Within r2SCAN50, Ba2SiO4 (P21/m) (-2.4% biaxial strain in the (100) plane) is found to have a calculated band gap of 9.3 eV.

Ga₆AsP₅ (C222) was studied in HSE06 hybrid DFT, where its calculated band gap equals 2.2 eV.

C₁₂H₁₂N₂Te₂ (P-1) was studied in rVV10, where its volume equals 11 Å³/atom. In experiments on C12H12N2Te2 (P-1), the volume is 11.63 Å³/atom (93 K, diffraction).

Within r2SCAN meta-GGA, PtS (P42/mmc) (+0.75% biaxial strain in the (001) plane) is found to have a volume of 19 Å³/atom. In experiments on unstrained PtS (P42/mmc), the volume is 18.36 Å³/atom (diffraction).

Within r2SCAN+D3(BJ), AsOF (P2₁) is found to have a mean electron mass of 1.38 m_e.

Co₂PtPdSi₂ (P-4m2) was studied in OFR2, where its energy of formation equals -0.4 eV/atom.

Within MACE-MPA-0 (machine-learned potential), ErLuNi₂Ga₄ (Amm2) (remark: without LO-TO splitting) is found to have a top optical phonon of 205 cm-1.

Within DFT (PBEsol), Hf₃GeN₂ (P6₃/mmc) is found to have a density of states within about 0.4 eV of the Fermi level of 0.304 states/eV per atom.